Hf2Sn (Fmmm) | MACE-MPA-0 (machine-learned potential) | mean atomic volume: 21.6 A^3/atom
HfZn<sub>3</sub> (I4/mmm) | rMS-RPBEl | mean atomic volume: 15.8 A^3/atom
HfAuCu4 (F-43m) | hybrid DFT (HSE06) | mean atomic volume: 13.9 A^3/atom
Zr3Hf2AlC2 (P3m1) | SevenNet-0 (machine-learned potential) | mean atomic volume: 18.1 A^3/atom
Ta<sub>3</sub>NbHf<sub>2</sub>C<sub>6</sub> (P3m1) | DFT (r2SCAN) | mean atomic volume: 11.5 A^3/atom
RuTi<sub>3</sub>CN (Amm2) | hybrid DFT (HSE06) | mean atomic volume: 12.0 A^3/atom
Cs<sub>2</sub>YbCl<sub>4</sub> (I4/mmm) | hybrid DFT (HSE06) | mean atomic volume: 37.1 A^3/atom
RhPdCuAl (F-43m), P = 3 GPa | DFT (PBEsol) | mean atomic volume: 12.9 A^3/atom
B2 LiAu, superlattice with a 1 + 1 repeat | DFT (r2SCAN) | mean atomic volume: 14.8 A^3/atom
ScIn<sub>2</sub>AlN<sub>4</sub> (Cmmm) | SevenNet-0 (machine-learned potential) | mean atomic volume: 11.7 A^3/atom
CoIn<sub>2</sub> (I4/mcm) | hybrid DFT (HSE06) (remark: doubtful) | mean atomic volume: 19.0 A^3/atom [observed: CoIn2 (Fddd): volume = 18.46 Å³/atom (diffraction)]
VCr<sub>2</sub> (I4/mmm) | DFT (PBEsol) | mean atomic volume: 11.6 A^3/atom
Hf<sub>3</sub>MoGa<sub>2</sub> (P2/m) | BEEF-vdW | mean atomic volume: 18.4 A^3/atom
Na2TeBr6 (Fm-3m) | DFT (r2SCAN) | mean atomic volume: 33.4 A^3/atom
Ba2Mg2AlGa5 (C222) | MACE-MPA-0 (machine-learned potential) | mean atomic volume: 24.4 A^3/atom
CdGa2S4 (P-42m) | DFT (PBEsol) | mean atomic volume: 22.2 A^3/atom [observed: CdGa2S4 (I-4): volume = 22.37 Å³/atom (diffraction)]
Sc<sub>2</sub>SnSeS<sub>3</sub> (Cm) | r2SCAN+SOC | mean atomic volume: 24.6 A^3/atom
Nb<sub>4</sub>AlC<sub>2</sub>P (P-6m2) | HISS | mean atomic volume: 13.8 A^3/atom
La4O (Pm-3m) | hybrid DFT (HSE06) | mean atomic volume: 28.5 A^3/atom
CaTiSiO5 (C2/c) | MACE-MPA-0 (machine-learned potential) | mean atomic volume: 11.9 A^3/atom [observed: volume = 11.49 Å³/atom (diffraction)]
InHOSe (P21/m) | DFT (r2SCAN) | mean atomic volume: 17.2 A^3/atom
Zr<sub>2</sub>HfS<sub>2</sub>Se<sub>4</sub> (P3m1) | r2SCAN+rVV10 | mean atomic volume: 24.5 A^3/atom
In<sub>4</sub>PNSb<sub>2</sub> (Amm2) | hybrid DFT (HSE06) | mean atomic volume: 26.9 A^3/atom
CdBe<sub>4</sub>S<sub>2</sub>Se<sub>3</sub> (Imm2) | mBEEF | mean atomic volume: 17.9 A^3/atom